InFe₂AgTe₄ [No. 121]
functional: HSE06 fit to orders, Monte Carlo
remark: classical, and 278 K with the quantum factor
Néel temperature from HSE06 energy mapping: 186 K

Fe₂BaO₄ [No. 36], transition: Néel
functional: HSE06 fit to orders, Monte Carlo
Néel temperature from HSE06 energy mapping: 740 K
experimental value: Néel temperature 880 K (orthorhombic)

perovskite CrErO₃, transition: Néel
functional: HSE06 fit to orders, Monte Carlo
Néel temperature from HSE06 energy mapping: 64 K
experimental value: Néel temperature 133 K (for Cr, of the Cr moments, by magnetisation, on a powder)

α-FeBiO₃, transition: Néel
functional: HSE06 fit to orders, Monte Carlo
Néel temperature from HSE06 energy mapping: 501 K
experimental value: Néel temperature 643 K (bulk form)

FeSrSbO₅ [No. 15]
functional: HSE06 fit to orders, Monte Carlo
remark: classical, and 58 K with the quantum factor
Néel temperature from HSE06 energy mapping: 41 K

Cr₃AlMg₂S₈ [No. 166], transition: Néel
functional: HSE06 fit to orders, Monte Carlo
Néel temperature from HSE06 energy mapping: 93 K

Cr₂Sr₃O₇ [No. 139], transition: Néel
functional: HSE06 fit to orders, Monte Carlo
Néel temperature from HSE06 energy mapping: 93 K

NiWO4 [P2/c], transition: Néel
functional: HSE06 fit to orders, Monte Carlo
Néel temperature from HSE06 energy mapping: 31 K
experimental value: Néel temperature 67 K (wolframite)

beta-FeNaO₂
functional: HSE06 fit to orders, Monte Carlo
remark: classical, and 953 K with the quantum factor
Néel temperature from HSE06 energy mapping: 681 K
experimental value: Néel temperature 723 K (β, weak ferromagnetism sets in at same temperature)

FeTbO₃ [No. 62]
functional: HSE06 fit to orders, Monte Carlo
Néel temperature from HSE06 energy mapping: 494 K
experimental value: Néel temperature 650 K (single crystal, Fe sublattice)

TaFeSr₂O₆ [No. 14]
functional: HSE06 fit to orders, Monte Carlo
remark: classical, and 36 K with the quantum factor
Néel temperature from HSE06 energy mapping: 26 K

calcite-type FeBO₃, transition: Néel
functional: HSE06 fit to orders, Monte Carlo
Néel temperature from HSE06 energy mapping: 269 K
experimental value: Néel temperature 348 K (weak ferromagnet)

MoF₃ [No. 167], transition: Néel
functional: HSE06 fit to orders, Monte Carlo
Néel temperature from HSE06 energy mapping: 80 K
experimental value: Néel temperature 185 K